First-principles data

With DFT-PBE, we obtain for a 2D sheet of Sb<sub>2</sub>Se<sub>3</sub> a calculated E<sub>g</sub> of 0.8 eV. Calculations on a (11-20) slab of Cd<sub>2</sub>AsCl in P3m1, No. 156 (6.8 Å film) with PBE+D3(BJ) yield a calculated E<sub>g</sub> of 1.0 eV. Calculations on YAlN<sub>2</sub> in P3m1, No. 156 with DFT-r2SCAN yield a calculated E<sub>g</sub> of 2.3 eV. Experimentally, bulk BN (phase not stated) has a band gap of 6.4 eV (300 K, indirect). Calculations on the (11-20) surface of w-BN in P63mc (7.7 Å film) with SCAN yield a calculated E<sub>g</sub> of 4.5 eV. With PBE+D3(BJ), we obtain for a 2D sheet of PtPBr in P3m1, No. 156 (5 layers) a calculated E<sub>g</sub> of 0.3 eV. Calculations on Ba<sub>2</sub>SrZrTi<sub>2</sub>O<sub>9</sub> in P-3m1, No. 164 with DFT-PBE yield a calculated E<sub>g</sub> of 2.2 eV. Calculations on MgSbSe<sub>3</sub> in R-3, No. 148 with DFT-HSE06 yield a calculated E<sub>g</sub> of 1.7 eV. With DFT-r2SCAN, we obtain for a (11-20) slab of Ge<sub>3</sub>C in P3m1, No. 156 (5.4 Å film) a calculated E<sub>g</sub> of 0.0 eV. Calculations on a (100) slab of rutile MoO<sub>2</sub> in P4<sub>2</sub>/mnm, No. 136 (7.0 Å film) with optB88-vdW yield a calculated E<sub>g</sub> of 0.0 eV. Experimentally, ZrSiO4 (body-centred tetragonal, I41/amd) has a band gap of 6.5 eV (approximate experimental value). Calculations on ZrSiO<sub>4</sub> in I-4m2, No. 119 with DFT-PBE yield a calculated E<sub>g</sub> of 3.3 eV. When bulk LiGaO2 (Pna21) is measured, the band gap is 5.6 eV (powder, optical band gap). With HSE06@PBE, we obtain for a (110) slab of LiGaO<sub>2</sub> in P4/mmm, No. 123 (4.2 Å film) a calculated E<sub>g</sub> of 2.8 eV. With HSE06@PBE, we obtain for LiAg<sub>3</sub>O<sub>2</sub> in Ibam, No. 72 a calculated E<sub>g</sub> of 1.7 eV.